{"formula": "TiCoSn", "sg": "F-43m", "xc": "HSE06+D3", "atomic volume [A^3/atom]": 16.8, "experiment": "volume = 18.08 Å³/atom (diffraction)"}
{"formula": "rhombohedral bismuth ferrite", "sg": "R3c, No. 161", "xc": "r2SCAN0", "remark": "in its own antiferromagnetic order", "magnetic moment [μ_B/atom]": 0.00, "experiment": "BiFeO3 (perovskite): saturation moment per atom = 0.01 μB (in a saturating field, 5 K, weak ferromagnetism of canted antiferromagnet, epitaxial film, SQUID magnetometry)"}
{"formula": "BaCu2GeS4", "sg": "P3_121, No. 152", "xc": "PBE+D3", "atomic volume [A^3/atom]": 21.2, "experiment": "BaCu2GeS4 (P31): volume = 21.65 Å³/atom (diffraction)"}
{"formula": "rutile MnF2", "sg": "P42/mnm", "xc": "PBE+U", "elastic constant C33 [GPa]": 149, "elastic constant C44 [GPa]": 27.0, "elastic constant C66 [GPa]": 62.5, "experiment": "C33 = 162.8 GPa (rutile, single crystal, ultrasonic light diffraction), C44 = 31.85 GPa (rutile, single crystal, 300 K, ultrasonic velocity), C66 = 67.7 GPa (rutile, single crystal, ultrasonic light diffraction)"}
{"formula": "Ni3Si", "sg": "Pm-3m", "xc": "revPBE", "elastic constant C33 [GPa]": 296, "elastic constant C44 [GPa]": 126, "elastic constant C66 [GPa]": 126}
{"formula": "A15 triniobium aluminide", "sg": "Pm-3n, No. 223", "xc": "vdW-DF-cx", "E_form [eV atom⁻¹]": -0.17, "experiment": "formation enthalpy = -77 kJ/mol (powder, 298 K, Knudsen effusion vapour pressure)"}
{"formula": "indium(III) bromide", "sg": "C2/m, No. 12", "xc": "revPBE+D3", "lattice parameter a [Å]": 6.733, "cell parameter along the b axis [Å]": 11.662, "lattice constant c [Å]": 6.659, "beta [°]": 109.29, "experiment": "a = 6.646, b = 11.641, c = 6.633 Å (diffraction, on the paper's own axes)"}
{"formula": "zinc diarsenide", "sg": "P2_1/c, No. 14", "xc": "PBE0", "atomic volume [A^3/atom]": 23.6, "experiment": "volume = 23.29 Å³/atom (diffraction)"}